{"formula": "CdSb-type ZnSb", "xc": "revPBE", "bulk modulus [GPa]": 43, "expt.": "bulk modulus = 54.75 GPa (single crystal, 300 K, Hill average of ultrasonic elastic constants)"}
{"formula": "Sc5Si3", "sg": "P63/mcm, No. 193", "xc": "PBE0", "cell volume per atom [Å3/atom]": 19}
{"formula": "brown phase BaNd2CuO5", "xc": "BLYP", "formation energy [eV atom⁻¹]": -2.7}
{"formula": "potassium red bronze (KMo3O9)", "xc": "r2SCAN0", "computed energy band gap [eV]": 1.8}
{"formula": "KBO2", "sg": "R-3c", "xc": "GGA-PBEsol", "formation energy [eV atom⁻¹]": -2.3, "expt.": "formation enthalpy = -994.96 kJ/mol (298 K)"}
{"formula": "PrAlO3", "sg": "R-3c, No. 167", "xc": "r2SCAN+rVV10", "ε(0)": 23, "expt.": "static permittivity = 23 (perovskite, ceramic, at microwave frequency)"}
{"formula": "CrOCl", "sg": "Pmmn, No. 59", "xc": "revPBE", "remark": "it relaxed far from the starting structure", "formation energy [eV atom⁻¹]": -1.5, "expt.": "formation enthalpy = -566.47 kJ/mol (298 K)"}
{"formula": "magnesite (MgCO3)", "sg": "R-3c", "xc": "RPBE", "remark": "of the electrons alone, at long wavelengths", "refractive index (RI)": 1.65, "double refraction": 0.194, "expt.": "refractive index = 1.634 (calcite type, geometric mean of ordinary (twice) and extraordinary indices), size of the birefringence = 0.202 (magnesite, single crystal, at 589 nm)"}
{"formula": "C15 HfCo2", "xc": "r²SCAN", "cell volume per atom [Å3/atom]": 14, "expt.": "volume = 13.68 Å³/atom (diffraction)"}
{"formula": "InSb2S4Cl", "sg": "C2/m, No. 12", "xc": "optB86b-vdW", "formation energy [eV atom⁻¹]": -0.6}
{"formula": "rutile CrO2", "xc": "DFT-LDA", "net magnetization [μB per atom]": 0.7, "expt.": "saturation moment per atom = 0.677 μB (0 K)"}
{"formula": "orthorhombic perovskite SrHfO3", "sg": "Pnma, No. 62", "case": "based on the r2SCAN crystal structure", "xc": "r2SCAN with independent particles and HSE06's gap, where absorption reaches 1 per μm", "computed optical band gap energy [eV]": 5.95, "expt.": "SrHfO3 (Pnma): band gap = 6.1 eV (film, spectroscopic ellipsometry)"}
{"formula": "PbFCl-type SrClF", "xc": "rVV10", "formation energy [eV atom⁻¹]": -3.5}
{"formula": "KSbSe2", "sg": "P-1", "case": "on the r2SCAN+rVV10 structure", "xc": "QSGW with the vertex", "computed minimum vertical gap between the valence and conduction bands [eV]": 2.61}
{"formula": "perovskite KNiF3", "xc": "optB88-vdW", "single-crystal elastic constant C33 [GPa]": 158, "single-crystal elastic constant C44 [GPa]": 35.5, "single-crystal elastic constant C66 [GPa]": 35.5}
{"formula": "LaAuSb2", "sg": "P4/nmm, No. 129", "xc": "rVV10", "lattice parameter along the a axis [Å]": 4.547, "unit-cell edge length c [Å]": 10.583, "expt.": "a = 4.434, c = 10.472 Å (tetragonal ZrCuSi2 type, powder XRD)"}
{"formula": "scheelite-type BaMoO4", "xc": "RPBE", "lattice parameter along the a axis [Å]": 5.742, "unit-cell edge length c [Å]": 13.243, "expt.": "a = 5.585, c = 12.829 Å (298 K, diffraction)"}
{"formula": "zinc-blende GaAs", "sg": "F-43m, No. 216", "xc": "HSE", "formation energy [eV atom⁻¹]": -0.4, "expt.": "formation enthalpy = -71 kJ/mol (298 K)"}
{"formula": "GdPt", "sg": "Pnma", "xc": "GGA-PBEsol", "spin magnetic moment μS on the gadolinium atom [μB]": 6.94}
{"formula": "cubic CaZrO3", "sg": "Pm-3m", "xc": "PET-OMATPES (a learned potential that was trained on r2SCAN), at its own relaxed structure and not DFT's", "formation energy [eV atom⁻¹]": -3.4, "expt.": "CaZrO3 (Pnma): formation enthalpy = -1767 kJ/mol (298 K, Kubaschewski's thermochemical tables)"}
{"formula": "B2 ZrRu", "sg": "Pm-3m, No. 221", "xc": "GGA-PBE", "cell volume per atom [Å3/atom]": 17, "expt.": "volume = 17.21 Å³/atom (diffraction)"}
{"formula": "Sr2ZnSn2OS6", "sg": "P-421m, No. 113", "xc": "r²SCAN", "computed minimum vertical gap between the valence and conduction bands [eV]": 2.49, "expt.": "band gap = 3.52 eV (tetragonal)"}
{"formula": "CrB-type YSi", "xc": "rVV10", "cell volume per atom [Å3/atom]": 22}
{"formula": "Pb2O3", "sg": "P21/c, No. 14", "xc": "SCAN", "computed energy band gap [eV]": 1.4}